Simulation summary

Within PET-OMAD-S+D3(BJ) (machine-learned potential), Bi2Te3 (R-3m) (-1.5% biaxial strain in the (0001) plane) is found to have a volume per atom of 31.1 A^3/atom. In the lab, unstrained Bi2Te3 (R-3m) shows a volume of 33.87 Å³/atom (diffraction).
Within GGA-PBE, monoclinic S$_6$SiZn$_4$ (No. 9) (remark: doubtful: the cell isn't fully relaxed) is found to have a volume per atom of 20.2 A^3/atom.
Within GGA-PBE, trigonal GaInP$_2$ (No. 156) is found to have a volume per atom of 23.6 A^3/atom.
rock-salt AlN (under biaxial strain of -1.6% in the (111) plane) was studied in PET-MAD-S 1.6 (machine-learned potential), where its volume per atom equals 8.0 A^3/atom. Measurements on unstrained AlN (P63mc) find a volume of 10.43 Å³/atom (diffraction).
Ni3Ag3Sn2 (P-4m2) (-1% biaxial strain in the (110) plane) was studied in PET-OMat-S (machine-learned potential), where its volume per atom equals 15.8 A^3/atom.
FeTi2As2O10 (P21/c) was studied in PBE+U, where its volume per atom equals 13.2 A^3/atom.
tetragonal MoO$_{12}$W$_3$ (No. 75) was studied in PET-MAD-S 1.6 (machine-learned potential), where its volume per atom equals 13.6 A^3/atom.
orthorhombic IIn (No. 63) (uniaxially strained by +0.8% along [010]) was studied in PET-OMat-S+D3(BJ) (machine-learned potential), where its volume per atom equals 36.0 A^3/atom. Experiment gives unstrained IIn (Cmcm) a volume of 37.20 Å³/atom (diffraction).
Within vdW-DF-C09, tetragonal MoSe$_5$V (No. 107) is found to have a volume per atom of 35.5 A^3/atom.
Zr7As4O8 (P-1) was studied in GGA-PBE, where its volume per atom equals 16.9 A^3/atom.
trigonal HfN$_3$VZr (No. 156) was studied in SevenNet-l3i5 (machine-learned potential), where its volume per atom equals 10.9 A^3/atom.
Within r²SCAN, rock-salt CdTe (No. 225) is found to have a volume per atom of 28.2 A^3/atom. When CdTe (F-43m) is measured, the volume is 34.01 Å³/atom (diffraction).
rhombohedral C$_2$SiTa (No. 160) was studied in r²SCAN, where its volume per atom equals 12.3 A^3/atom.
Within rev-vdW-DF2, β-SnF2 (P212121) is found to have a volume per atom of 17.3 A^3/atom. When it is measured, the volume is 18.11 Å³/atom (diffraction).
CdZnO2 (P4/mmm) (at 1 GPa) was studied in vdW-DF-C09, where its volume per atom equals 11.9 A^3/atom.
SiGe3 (P3m1) was studied in PET-OMat-S (machine-learned potential), where its volume per atom equals 22.9 A^3/atom.
Within GGA-PBE, tetragonal SeSnTe$_4$Zn$_4$ (No. 99) is found to have a volume per atom of 28.6 A^3/atom.
rhombohedral SbSeTeY (No. 160) was studied in SevenNet-l3i5 (machine-learned potential), where its volume per atom equals 29.5 A^3/atom.
Within GGA-PBEsol, trigonal MoN$_2$Zr (No. 164) is found to have a volume per atom of 10.8 A^3/atom.
Within PET-MAD-S 1.6 (machine-learned potential), HfNbCSi (R3m) is found to have a volume per atom of 14.7 A^3/atom.
hexagonal GaInLu$_2$O$_6$ (No. 187) was studied in PET-OMat-S (machine-learned potential), where its volume per atom equals 13.1 A^3/atom.
monoclinic HfNiSi$_4$Ti$_2$ (No. 6) (under biaxial strain of -1% in the (010) plane) was studied in PET-OMat-S (machine-learned potential), where its volume per atom equals 14.6 A^3/atom.
Within LDA, monoclinic CoGe (under biaxial strain of +0.8% in the (001) plane) is found to have a volume per atom of 12.6 A^3/atom.
FeTeS (P21/c) (+2% uniaxial strain along [010]) was studied in PET-OMAD-S (machine-learned potential), where its volume per atom equals 16.9 A^3/atom.